formula, space group, case, theory, remark, result, measured
Ni2AgGe, Fm-3m, -, DFT-PBEsol, without LO-TO splitting, highest zone-center phonon 226 cm⁻¹, -
hexagonal iron germanide, -, ferromagnetic (0001) planes stacked antiferromagnetically, DFT-PBEsol, -, volume 14 Å³ per atom, FeGe (P213): volume = 12.89 Å³/atom (diffraction)
RuMoS5, "I4mm, tetragonal", -, LAK, doubtful: it includes the strain energy of another functional's geometry, formation energy 0.1 eV per atom, -
BaZrO3, P63/mmc, -, HSEsol, -, computed smallest direct gap 4.616 eV, "BaZrO3 (cubic perovskite, Pm-3m): smallest direct gap = 4.86 eV (UV-visible transmittance)"
Ir4GeSi3, R3, -, DFT-PBE, -, volume 14 Å³ per atom, -
MgZnO2, "Cm, monoclinic", "under biaxial strain of +1.5% in the (001) plane, other dimensions fixed", HSE06@PBE, -, computed smallest direct gap 3.584 eV, "MgZnO2 (alloy, P63mc): band gap = 4.5 eV (film)"
LaMnAu2, "P4/mmm, tetragonal", "under biaxial strain of +2% in the (001) plane, other dimensions fixed", revPBE, -, magnetic moment 1.0 μB per atom, -
zinc-blende hafnium nitride, -, -, DFT-PBE, -, density of states within about 0.2 eV of the Fermi level 0.323 states/eV per atom; mean Fermi velocity 7.383 10⁵ m/s, -
In2Ga2AsSb3, "Imm2, orthorhombic", 0.5 GPa, DFT-r2SCAN, -, volume 26 Å³ per atom, -
Ga5As4Sb, Cm, -1.5% uniaxial strain along [010], PET-OMat-S (machine-learned potential), -, "energy relative to the unstrained cell 1.633 meV/atom; uniaxial stress, positive in tension -1.414 GPa", -
InGaAl3P5, "Imm2, orthorhombic", (010) in-plane biaxial strain of -1.2%, GFN1-xTB (tight binding), -, "energy relative to the unstrained cell 2.767 meV/atom; mean in-plane stress, positive in tension -1.657 GPa", -
Hf2ZrCN2, "Imm2, orthorhombic", -, DFT (LDA), -, lattice constant a 3.202 Å; lattice constant b 4.520 Å; lattice constant c 9.618 Å; density 11.65 g/cm³; mean distance to the nearest neighbour 2.242 Å; shortest distance from Zr to its first shell of neighbours 2.260 Å, -
Zn2SeTe, Pm, Pm order with 56% unlike pairs, HSE06@PBE, -, computed band gap 2.0 eV, "ZnSe0.5Te0.5 (alloy, F-43m): band gap = 2.3 eV"
zinc germanium nitride, "P3m1, trigonal", -, DFT-PBE, -, energy relative to the P21/c structure 119.8 meV/atom, -
Bi3SbSe6, -, "sheet, +2% uniaxial strain in its plane, at right angles to a shortest lattice vector, other dimensions held", rSCAN, -, computed band gap 0.8 eV, -
Ba3Ti2PbO9, Cmmm, -, DFT-PBEsol, -, electron effective mass 0.49 electron masses, -